{"compound": "EuUO4", "space_group": "Cmmm", "method": "DFT (r2SCAN)", "remark": "the magnetic order is undecided", "maximum local magnetic moment [μB]": 6.19, "magnetization [T]": 0.87, "lowest energy among non-FM spin configurations, referenced to FM [meV per magnetic atom]": 2}
{"compound": "silver zinc aluminum telluride (AgZn2AlTe4)", "space_group": "I-42m, tetragonal", "method": "HSEsol", "volume [A^3/atom]": 28.9}
{"compound": "S4Sc4Se", "space_group": "I4/m, tetragonal", "method": "DFT (r2SCAN)", "mass density [g cm⁻³]": 3.58, "energy above the convex hull of competing phases [meV per atom]": 15, "atomization energy per atom [eV atom⁻¹]": 5.54, "total DOS at the Fermi energy [per eV per atom]": 0.36}
{"compound": "Mg2SiTe4", "space_group": "I-4, tetragonal", "method": "derived from HSE06, and from the study of doping limits (r2SCAN+rVV10, against HSE06's band edges)", "Fermi energy range ΔEF between the two doping limits [eV]": 1.27}
{"compound": "antimony sulfochloride (SbSCl)", "space_group": "R3m, rhombohedral", "method": "r2SCAN+rVV10", "shear modulus G [GPa]": 12, "Young's modulus E [GPa]": 31}
{"compound": "PRa5S3", "space_group": "Cm, monoclinic", "method": "r2SCAN+rVV10", "formation energy per atom [eV atom⁻¹]": -1.78}
{"compound": "intermetallic Sm4IrTl", "space_group": "F-43m, cubic", "method": "DFT (r2SCAN)", "remark": "4f moments left out", "net spin moment [Bohr magnetons per atom]": 0.00}
{"compound": "intermetallic BaPt4Al4", "space_group": "P4/nmm, tetragonal", "method": "DFT (r2SCAN)", "volume [A^3/atom]": 18.2}
{"compound": "NaS7SiY3", "space_group": "P63, hexagonal", "method": "DFT (r2SCAN)", "volume [A^3/atom]": 20.5, "expt.": "volume 19.64 Å³/atom (diffraction)"}
{"compound": "Ag2MnO6Te", "space_group": "R3, rhombohedral", "method": "r2SCAN+U+rVV10", "volume [A^3/atom]": 12.6}
{"compound": "Ga3Al4Sb7", "space_group": "Imm2", "method": "DFT (r2SCAN)", "hydrogenic donor binding energy [meV]": 15.4, "donor Bohr radius [angstrom]": 34.2, "ε_static (point-charge screening)": 13.4}
{"compound": "AlGeSiTe3Zr3", "space_group": "Pmn21, orthorhombic", "method": "r2SCAN+rVV10", "shear modulus G [GPa]": 62, "Young's modulus E [GPa]": 152}
{"compound": "AlAuHf2NPt", "space_group": "P3m1, trigonal", "method": "DFT (r2SCAN)", "net spin moment [Bohr magnetons per atom]": 0.00}
{"compound": "titanium niobium cobalt germanide (TiNb3Co4Ge4)", "space_group": "P-43m, cubic", "method": "DFT (r2SCAN)", "calculated energy band gap [eV]": 0.00}
{"compound": "Pb2Mn5O12", "space_group": "C2/m", "method": "r2SCAN+U+rVV10", "maximum local magnetic moment [μB]": 2.67, "magnetization [T]": 0.00, "lowest energy among non-FM spin configurations, referenced to FM [meV per magnetic atom]": -1}
{"compound": "niobium iron silicide (Nb8FeSi3)", "space_group": "P422, tetragonal", "method": "DFT (r2SCAN)", "maximum local magnetic moment [μB]": 1.80, "magnetization [T]": 0.00, "abs((N_↑ − N_↓)/(N_↑ + N_↓)) at EF [%]": 0.00, "lowest energy among non-FM spin configurations, referenced to FM [meV per magnetic atom]": -10}
{"compound": "barium cadmium zinc arsenide (BaCdZnAs2)", "space_group": "Cmme, orthorhombic", "method": "r2SCAN+rVV10", "volume [A^3/atom]": 24.4}
{"compound": "yttrium indium arsenide (YInAs2)", "space_group": "P3m1, trigonal", "method": "DFT (r2SCAN)", "mass density [g cm⁻³]": 5.39, "energy above the convex hull of competing phases [meV per atom]": 229, "atomization energy per atom [eV atom⁻¹]": 3.94}
{"compound": "Sr2MgAlB3O9", "space_group": "P63/m", "method": "DFT (r2SCAN)", "self-trapped hole (STH) binding energy [eV]": 0.95, "separation between the STH level and the top of the valence band [eV]": 2.78}
{"compound": "InNb8SSe6Ta8", "space_group": "Pmm2, orthorhombic", "method": "r2SCAN+rVV10", "K0 [GPa]": 104}
{"compound": "AlGeMgO6Y", "space_group": "C2, monoclinic", "method": "DFT (r2SCAN)", "shear modulus G [GPa]": 68, "Young's modulus E [GPa]": 173}
{"compound": "titanium vanadium zinc carbide (TiV2ZnC2)", "space_group": "P63/mmc, hexagonal", "system": "compare: mixture", "method": "LDA against the same mixture relaxed again", "LDA energy relative to the mixture of competing phases [meV per atom]": 11}
{"compound": "CLaRu2Si", "space_group": "Cmcm, orthorhombic", "method": "DFT (r2SCAN)", "formation energy per atom [eV atom⁻¹]": -0.61}
{"compound": "Hf2Pt2AlSb", "space_group": "I-42d", "method": "hybrid DFT (HSE06)", "calculated energy band gap [eV]": 1.35}